According to r2SCAN meta-GGA, a neutral In-on-Al antisite (site 3 of 3) in Sc2In3Al3N8 (Cm) (32-atom cell) has a calculated widest gap near the Fermi level of 1.932 eV and a calculated gap between filled and empty levels of 1.932 eV.
At the r2SCAN meta-GGA level, ordered Ge0.875Si0.125 (P3m1, #156) shows a calculated widest gap near the Fermi level of 0.368 eV and a calculated gap between filled and empty levels of 0.368 eV.
According to GFN1-xTB (tight binding), GeSi2 (Cm, #8) has a calculated widest gap near the Fermi level of 0.279 eV and a calculated gap between filled and empty levels of 0.279 eV.
According to GGA-PBEsol, Si_Ga in ordered Ga0.25Al0.75As (P1, #1) (1 in 4) has a calculated widest gap near the Fermi level of 1.196 eV and a calculated gap between filled and empty levels of 0.000 eV. As measured, undoped Ga0.25Al0.75As (alloy, F-43m) has a band gap of 2.0 eV (300 K, indirect, Schottky barrier photoresponse).
At the HSE06 hybrid DFT level, neutral Va_C in Al2CO (P-6m2, #187) (32-atom cell) (remark: doubtful: the moment doesn't fit the electron count, so bands are partly filled on this k-mesh) shows a calculated widest gap near the Fermi level of 1.666 eV, a calculated gap between filled and empty levels of 0.000 eV, a net spin moment of the cell of 1.5 μB and a largest spin moment on one atom of 0.092 μB.
According to HSE06 hybrid DFT, a neutral Zn vacancy (site 2 of 5) in MgZn5O6 (Cm) (36-atom cell) has a calculated widest gap near the Fermi level of 2.300 eV, a calculated gap between filled and empty levels of 0.213 eV, a net spin moment of the cell of 2 μB and a largest spin moment on one atom of 0.504 μB.
According to GGA-PBE, a neutral O vacancy in alpha-NaAlO2 (R-3m) (under +1.2% of biaxial strain in the (0001) plane (on the ordered crystal's own axes), 28-atom cell) has a calculated widest gap near the Fermi level of 2.833 eV and a calculated gap between filled and empty levels of 2.833 eV.
At the SCAN level, N substituting for O (site 4 of 4) in Bi2TiWO8 (C2) (6.25% N) (remark: doubtful) shows a calculated widest gap near the Fermi level of 1.432 eV.
At the mBJ level, ordered Hf0.5Zr0.5O2 (I4_1/a, #88) shows a calculated widest gap near the Fermi level of 5.423 eV and a calculated gap between filled and empty levels of 5.423 eV.
At the r2SCAN+rVV10 level, Cr_W (site 2 of 4) in W4S4Se3Te (Pm, #6) (12.5% Cr) shows a calculated widest gap near the Fermi level of 0.616 eV and a calculated gap between filled and empty levels of 0.616 eV.
At the PW91 level, bixbyite In2O3 shows a calculated widest gap near the Fermi level of 0.914 eV and a calculated gap between filled and empty levels of 0.914 eV. When In2O3 (Ia-3) is measured, the band gap is 2.8 eV (cubic, direct).
At the GGA-PBEsol level, Hg substituting for In in In2GaAlO6 (P-6m2) (1 in 6) shows a calculated widest gap near the Fermi level of 1.044 eV and a calculated gap between filled and empty levels of 0.000 eV.
At the PBE0@PBE level, neutral Va_Te in KLiTe (P4/nmm, #129) (under -1% of biaxial strain in the (001) plane, 24-atom cell) shows a calculated widest gap near the Fermi level of 1.679 eV and a calculated gap between filled and empty levels of 1.648 eV.
According to HSE06@PBE, Pb substituting for Li in ilmenite-type LiNbO3 (R-3) (1 in 8) has a calculated widest gap near the Fermi level of 3.326 eV, a calculated gap between filled and empty levels of 0.914 eV, a net spin moment of the cell of 0.998 μB and a largest spin moment on one atom of 0.353 μB. Experiment gives undoped LiNbO3 (R3c) an optical gap of 3.83 eV (optical absorption).
According to HSE03, a neutral S vacancy (site 3 of 3) in CdZn3S3Se (Cm) (under +1.6% of biaxial strain in the (001) plane (on the ordered crystal's own axes), 32-atom cell) has a calculated widest gap near the Fermi level of 1.894 eV and a calculated gap between filled and empty levels of 1.894 eV.
At the PBE+D3(BJ) level, Ga_Sn in wurtzite SnC (under -0.75% of biaxial strain in the (0001) plane, 1 in 18) shows a calculated widest gap near the Fermi level of 1.514 eV and a calculated gap between filled and empty levels of 0.000 eV.